| formula | space group | case | method | remark | result | observed |
|---|---|---|---|---|---|---|
| methylated amorphous SiO$_{2}$ as a model for SiOCH, with 2.8 Si–CH$_{3}$ nm⁻² and 1.4 OH nm⁻² | - | bis(ethylcyclopentadienyl)ruthenium adsorbed on a full inhibitor layer of butyltrihydroxysilane (bound by Si(nBu)(OH)3 → SiC4H11O3* + H*; 2.8 per nm²), 1.45 nm² supercell | optB88-vdW//r2SCAN+rVV10 | not checked against measurements; one patch of a glass that a learned potential made; the slab may have a lower form | molecular ΔE$_{ads}$ (negative for binding) -1.09 eV | - |
| antiparallel bilayer of SnSe2 on ZrSe2 midway between AbC AcB and AbC BaC stacking | - | site order bottom to top, uppercase = anion, coherently strained layers | rev-vdW-DF2 | not checked against measurements | potential step (top vacuum minus bottom vacuum) 20.5 mV | - |
| clean tungsten (110) surface | - | reaction HfCp2Me2 → Hf(C5H5)2Me* + Me* (HfCp2Me2 = bis(cyclopentadienyl)dimethylhafnium) at a full inhibitor layer of trimethoxy(propyl)silane (bound by Si(nPr)(OMe)3 → SiC5H13O2* + CH2O* + ½ H2; 2.0 per nm²), less one molecule per cell,, 1.48 nm² supercell, gas pressure 10 Pa | transition-state theory on rev-vdW-DF2//r2SCAN+rVV10 | not checked against measurements; from a constrained structure, not a true saddle; the product can fall back, so it assumes a further step that takes 1 s; the reference layer relaxed to a lower form; the true top may be higher; with estimated vibrations | log₁₀ of the net reaction rate per surface site (s⁻¹) at 150 °C, side reactions ignored -9.4; log₁₀ of the net reaction rate per surface site (s⁻¹) at 250 °C, side reactions ignored -7.8; log₁₀ of the net reaction rate per surface site (s⁻¹) at 350 °C, side reactions ignored -8.9 | - |
| rearrangement of Ti(NH)F$_{3}$* into Ti(HF)NF$_{2}$* on the N/Ti termination of TiN(100) | - | - | optB88-vdW//rev-vdW-DF2 | this method puts whole depositions too far uphill; a bond is so stretched that an adsorbate may be little more than its pieces | ΔE$_{r}$ (each adsorbed species calculated separately) 2.32 eV | - |
| a-InGaZnO$_{4}$ (cooling rate 3 K/ps) | - | O atom (bonded to 2 In and 2 Zn; 3.08 Å from the defect) at an O vacancy holding one H (charge -1; as H on metal; the missing O was bonded to 2 Ga and 2 Zn; nearest metals Zn at 1.3 Å, Zn at 1.6 Å, Ga at 2.3 Å, In at 2.8 Å and Ga at 3.2 Å) | r2SCAN | such values missed their lab check; a learned potential made the glass; it may ionize in a larger cell; metals trap two of the electrons, and in HSE06 such forms are almost never as stable as charge +1; the sign means little, as η is near 1 | ¹⁷O quadrupolar coupling constant C_Q 2.62 MHz; EFG asymmetry parameter η 0.99 | - |
| one boron atom incorporated on the molybdenum sublattice of tetragonal MoSi$_{2}$ at 3.1 Å below the silicon-terminated (112) face | - | boron relaxes away from the ideal site | r2SCAN+rVV10 on rescaled rev-vdW-DF2 geometries | the same calculation in rev-vdW-DF2 missed its lab check on pure metals; a host atom moved far off its site; metastable, as the impurity lies lower away from the site; reference state: metastable, as the impurity lies lower away from the site | energy of the impurity at this site relative to the same kind of site 5.0 Å deep (negative means more stable here) -1.51 eV | - |
| InGaZnO$_{4}$ in the R3m structure with 11.1% Zr occupancy of the Zn positions (dopant density 1.4×10²¹ cm⁻³) | - | crystal with separate Ga and Zn layers, neutral dopants in a periodic supercell, undoped r2SCAN lattice parameters, without SOC | TASK on r2SCAN geometries | not checked against measurements | dopant-induced VB edge shift (host-core reference) -0.218 eV; unfolded spectral weight of the valence band maximum 68 %; Zr character at the top of the valence band 0.3 %; CBM shift upon doping, with host-core alignment -0.126 eV; fraction of spectral weight preserved at the conduction band edge 98 %; projection of the CBM state onto Zr 0.7 % | - |
| O segregant at the Ta-terminated Ir(111)/WC-type TaN(0001) coincidence interface | - | most favourable interstitial site, a single solute atom per 1.02 nm², 16:13 in-plane cell ratio, misoriented by 13.9°, TaN strained 2.7%/2.7% | r2SCAN | not checked against measurements; an idealized interface, with no sites tried inside the TaN | solute binding energy relative to a substitutional site in bulk Ir, negative if bound -4.53 eV | - |
| the reaction CH3C(O)CC(CH3)O* → CH3CCC(CH3)O* + O* on Al-terminated RuAl(100) | - | - | RPBE//rev-vdW-DF2 | - | energy barrier for the surface reaction from the adsorbed initial state 1.41 eV | - |
| Ti6O | P-31c | - | rev-vdW-DF2 | - | average volume per atom 15 Å^3/atom | volume = 15.49 Å³/atom (diffraction) |
| HCl on an initially clean (111) surface of CoSi$_{2}$, topmost layers Si-Co-Si | - | adsorbed as the whole molecule, 0.91 per square nanometre | r2SCAN+rVV10 | - | net charge of the adsorbed species by Bader partitioning -0.07 e; adsorption-induced work function change 0.40 eV | - |
| OH-terminated amorphous Ta$_{2}$O$_{5}$ (4.7 OH nm⁻²) | - | trichloro(cyclopentadienyl)hafnium adsorbed, 1.27 nm² supercell | r2SCAN+rVV10 | not checked against measurements; includes a surface proton's move; one patch of a glass that a learned potential made; the slab has a lower form | molecular ΔE$_{ads}$ (negative for binding) -2.05 eV | - |